cubic PbTiO3 (space group #221), at 4 gigapascals / GW (G0W0 from PBE) / calculated band gap: 3.06 eV
cubic MgSc2Al (space group #225) / GGA-PBEsol (remark: without LO-TO splitting) / top optical phonon: 284 cm⁻¹
monoclinic Ge8S3Se4Te (space group #6) / LDA / hole mass (harmonic mean over directions): 0.456 m_e
trigonal BeCu3O4 (space group #156) / SevenNet-l3i5 (machine-learned potential) / shear modulus (Hill average): 25.02 GPa / Young's modulus (Hill average): 71.16 GPa / elastic constant C11: 174.2 GPa / elastic constant C12: 113.0 GPa / elastic constant C13: 138.8 GPa / elastic constant C33: 320.5 GPa
Mg2Cd6S3Se5 (space group Cm), +2% biaxial strain in the (001) plane, other dimensions held / r²SCAN / mean distance to the nearest neighbour: 2.588 Å / shortest distance from S to its first shell of neighbours: 2.474 Å / longest distance from S to its first shell of neighbours: 2.615 Å
trigonal Sn2PtS5Se (space group #156) / LDA / mean electron mass: 0.37 electron masses
hexagonal InSb (space group #194) / revTPSS / volume: 27.7 Å³ per atom [experiment: InSb (F-43m): volume 33.85 Å³/atom (diffraction)]
NiSi2 (space group Fm-3m), -3% uniaxial strain along [110], other dimensions held / GGA-PBE / density of states within about 0.2 eV of the Fermi level: 0.294 states/eV per atom / mean Fermi velocity: 6.179 10⁵ m/s